First-principles data

| crystal | space group | case | theory | remark | result | experimental value |
|---|---|---|---|---|---|---|
| cubic ordered Zn0.25Cd0.75Te | P-43m, #215 | - | PBE0@PBE | - | calculated largest Eg near the Fermi energy 2.567 eV; calculated energy gap between occupied and unoccupied states 2.567 eV | - |
| monoclinic ordered W0.5Mo0.5Si2 | C2/m, #12 | - | PBE | - | atomic volume 14 A^3/atom | - |
| hexagonal Sn3Pt2 (0001) surface | P6_3/mmc, #194 | 6.5 Å slab | PBEsol | - | E_surf 0.9 J/m² | - |
| fluorite-type barium chloride | - | - | PBEsol | - | atomic volume 32 A^3/atom | volume 32.95 Å³/atom (diffraction) |
| In2NAs | P3m1 | (11-20) surface, 3.9 Å film | revPBE | - | IP 4.9 eV | - |
| hexagonal ReB2 | P63/mmc | - | PBEsol | - | atomic volume 9 A^3/atom | volume 9.08 Å³/atom (diffraction) |
| rhombohedral AlGaIn2O6 | R3, #146 | - | PBE+D3(BJ) | - | orientationally averaged effective hole mass (harmonic average) 1.715 m_0 | - |
| CsCl-type NiBe (110) surface | - | 7.3 Å slab | r²SCAN | - | ⟨dNN⟩ 2.217 angstrom; extent of the slab's atomic coordinates along the surface normal 5.583 angstrom; minimum interatomic distance 2.196 angstrom | - |
| tetragonal Nb2Sc2Sr3BaO12 | P4mm, #99 | - | PBE | - | density 5.227 g/cm^3; ⟨dNN⟩ 2.155 angstrom; a-axis lattice constant 5.784 angstrom; c 8.242 angstrom; average distance d_avg from Ba to the 12 nearest atoms 2.924 angstrom; average distance d_avg from Sr to the 12 nearest atoms 2.904 angstrom | - |
| Al5GaN6 | P31m | C substituting for N (site 3 of 3), 16.7% C | PBEsol | - | total spin magnetic moment of the cell 1 Bohr magnetons; maximum atom-resolved spin moment 0.279 Bohr magnetons | - |
| trigonal Hf3S3Te2Se | P31m, #157 | sheet, 2 monolayers | PBE | doubtful | IP 4.8 eV | - |
| trigonal TiSi3C4 | P3m1, #156 | - | PBE | - | lowest zone-center optical phonon frequency (negative if imaginary) 111.7 1/cm | - |